First-principles data

Crystal  Symmetry  Method  Average volume per atom [A^3/atom]  lab value
CuMgGaSe3  Cc, no. 9  rev-vdW-DF2  23.7  -
Nd2Rh2Al  Immm, no. 71  r²SCAN  21.5  -
potassium vanadium trioxide  Pbcm, no. 57  r²SCAN+U+rVV10  15.2  volume 15.87 Å³/atom (diffraction)
Lu6Y6Ni2CuGa3Ge6  Pm, no. 6  r²SCAN  21.9  -
Hf3AlSi2  Cmcm  r²SCAN  17.6  -
K2BeTiO4  Pca21, no. 29  r²SCAN+rVV10  13.7  -
tantalum disulphide  Pmma, no. 51  r²SCAN+rVV10  20.4  TaS2 (Fmm2): volume 35.06 Å³/atom (diffraction)
Na2La2Ag(BO3)3  Amm2, no. 38  r²SCAN  12.7  -
Mn3H13P7O17  P1, no. 1  r²SCAN+U+rVV10  11.9  -
GaTiO3  P1, no. 1  r²SCAN+U  10.3  -
Hf11Nb5N16  Cm  r²SCAN  11.8  -
IrPt8Zn2Al  P4/mmm, no. 123  r²SCAN  14.7  -
Ca4Ga4Al2O12(O2)  C2  HSE  15.4  -
Cs2Th2As3  R-3m, no. 166  rev-vdW-DF2  38.8  -
NaAcS2  R-3m, no. 166  r²SCAN+rVV10  26.9  -
KTl2In3Te2Se4  I4/mcm, no. 140  r²SCAN+rVV10  29.7  -